Computed values

As measured, MnTe2 (Pa-3) has a = 6.943 Å.
Task: estimate the PBE+D3 result for pyrite-type MnTe2 (space group Pa-3) (remark: D3 may have made this false).
Answer: lattice constant a 6.444 Å

When LuAu2 (I4/mmm) is measured, a = 3.623, c = 8.875 Å (MoSi2 type).
Task: estimate the revPBE+D3 result for LuAu2 (space group I4/mmm).
Answer: lattice constant a 3.605 Å and lattice constant c 8.879 Å

When AuIn2 (Fm-3m) is measured, a = 6.515 Å (fluorite type).
Q: What does vdW-DF-cx give for blue gold (AuIn2)?
A: The lattice constant a is 6.564 Å.

Experimentally, LiCa3OsO6 (R-3c) has a = 9.274, c = 10.78 Å (290 K, diffraction).
Q: What does DFT-PBEsol give for LiCa3OsO6 (space group R-3c)?
A: The lattice constant a is 9.187 Å and the lattice constant c is 10.692 Å.

Experimentally, BaWO4 (I41/a) has a = 5.614, c = 12.715 Å (tetragonal).
Task: estimate the revTPSS result for scheelite-type barium tungsten oxide (space group I41/a).
Answer: lattice constant a 5.655 Å and lattice constant c 12.690 Å

In experiments on V3Ge (Pm-3n), a = 4.775 Å (diffraction).
Q: What does r2SCAN+rVV10 give for A15 V3Ge (space group Pm-3n)?
A: The lattice constant a is 4.724 Å.

In the lab, Rb2SnBr6 (Fm-3m) shows a = 10.6 Å (J1_1 (K2PtCl6 type), diffraction).
Task: estimate the BLYP result for vacancy-ordered double perovskite rubidium hexabromostannate(IV) (space group Fm-3m).
Answer: lattice constant a 11.350 Å

Experiment gives TiO2 (I41/amd) a = 3.789, c = 9.537 Å (anatase).
Task: estimate the DFT-HSE06 result for anatase TiO2 (space group I41/amd).
Answer: lattice constant a 3.761 Å and lattice constant c 9.588 Å